| compound | symmetry | system | functional | remark | result | observed |
|---|---|---|---|---|---|---|
| Ta | Im-3m | - | LDA | - | V/N 17.2 Å³/atom | volume = 18.01 Å³/atom (diffraction) |
| hexagonal Cd₃SeTe₂ | P6₃mc, No. 186 | - | PET-OMAD-S+D3(BJ) (machine-learned potential) | - | ΔE relative to the P3m1 ordered structure (33% unlike pairs) 0.133 meV/atom | - |
| InCl3 | - | sheet, on the lattice of InBr3 | GGA-PBE | - | ionization potential 8.27 eV | - |
| rhombohedral HgZnSSe | R3m, No. 160 | under biaxial strain of +3% in the (0001) plane | CHGNet 0.3.0 (machine-learned potential) | - | lowest Γ-point phonon frequency excluding acoustic modes (imaginary reported as negative) 29.52 cm-1 | - |
| cubic lead titanate | - | - | SCAN | - | calculated minimum direct band gap 2.019 eV | - |
| tetragonal zirconium silicon telluride | P4/nmm, No. 129 | uniaxial strain ε = -1% along [110] | PBE+D3(BJ) | without LO-TO splitting | highest-frequency Γ mode without LO–TO splitting 340 cm-1 | - |
| orthorhombic MnFe₂Pt₄Ni₅ | Pmm2, No. 25 | under biaxial strain of -2% in the (100) plane | LDA | - | longest center-to-vertex distance in the Fe coordination polyhedron 2.658 Å; out-of-plane strain ε⊥ for the (100) orientation 2.431 % | - |
| orthorhombic CsGeI₂Br | Pmmm, No. 47 | under biaxial strain of +1% in the (001) plane | GGA-PBE | - | hole effective mass (harmonic mean over directions) 0.401 m_0; ΔE vs. the undeformed cell 0.938 meV/atom; mean in-plane stress σ∥ (positive = tensile) 0.357 GPa | - |
| anti-Ruddlesden-Popper Na₄OI₂ | - | - | GGA-PBEsol | - | heat of formation -1.37 eV per atom | - |
| Hf₂Ti₂S₄TeSe₃ | - | 2D sheet | revPBE | doubtful | electron affinity 5.26 eV | - |
| NbTi2Mo3N6 | P3m1 | at 5 GPa | GGA-PBEsol | - | electronic density of states near the Fermi level (within about 0.4 eV) 0.509 states/eV per atom | - |
| 4H-Cu | P63/mmc | +1.5% uniaxial strain along [11-20] | GFN1-xTB (tight binding) | - | lowest Γ-point phonon frequency excluding acoustic modes (imaginary reported as negative) 47.65 cm-1 | - |
| monoclinic PtNiGe | Pm, No. 6 | under biaxial strain of +0.8% in the (010) plane | GGA-PBE | - | longest center-to-vertex distance in the Ge coordination polyhedron 2.902 Å; out-of-plane strain ε⊥ for the (010) orientation -1.470 % | - |
| trigonal Au₄Co₂Pd₃Sb₃ | P3m1, No. 156 | - | GGA-PBE | - | V/N 20.1 Å³/atom | - |
| Fe3Co3Si2 | R3m | -0.5% biaxial strain in the (0001) plane | MACE-MPA-0 (machine-learned potential) | - | ΔE vs. the undeformed cell 0.833 meV/atom; mean in-plane stress σ∥ (positive = tensile) -2.433 GPa | - |
| cinnabar-type mercury telluride | - | - | GGA-PBEsol | without LO-TO splitting | highest-frequency Γ mode without LO–TO splitting 166 cm-1 | HgTe (zinc blende, F-43m): highest zone-centre phonon = 116 cm⁻¹ (film, 1.5 K, resonant Raman scattering) |
| hexagonal SbTe | P6₃/mmc, No. 194 | - | PBE+D3(BJ) | - | crystal density 5.520 g/cm³; mean nearest-neighbor separation 3.039 Å; a-axis lattice constant 5.263 Å; c-axis length 6.253 Å; minimum distance from Sb to any other atom 3.039 Å | - |
| GeTi3O8 | R3m | +3.6% biaxial strain in the (0001) plane | GGA-PBEsol | - | calculated band gap 3.44 eV | - |
| orthorhombic In₃GaAsSb₃ | Pmm2, No. 25 | - | PET-OMAD-S (machine-learned potential) | - | G_Hill 22.19 GPa; isotropic Young's modulus in the Voigt–Reuss–Hill (VRH) scheme 57.06 GPa | - |
| tetragonal TaRhRu₂ | P4/mmm, No. 123 | - | GGA-PBEsol | - | V/N 14.3 Å³/atom | - |
| monoclinic TaNbAs₂P₂ | Cm, No. 8 | uniaxial strain ε = +1% along [001] | GGA-PBEsol | - | ΔE vs. the undeformed cell 1.180 meV/atom; σ (uniaxial, tension positive) 2.318 GPa | - |
| hexagonal In₂GaAlO₆ | P6̄m2, No. 187 | under biaxial strain of -1.5% in the (0001) plane | PET-OMat-S (machine-learned potential) | - | ΔE vs. the undeformed cell 5.146 meV/atom; mean in-plane stress σ∥ (positive = tensile) -4.847 GPa | - |
| BaSrHf2O6 | Amm2 | +1% biaxial strain in the (001) plane | LDA | - | electron effective mass m* 0.45 m_0 | - |
| monoclinic BeHg₃Zn₂S₆ | Cm, No. 8 | - | GGA-PBEsol | - | heat of formation -0.49 eV per atom | - |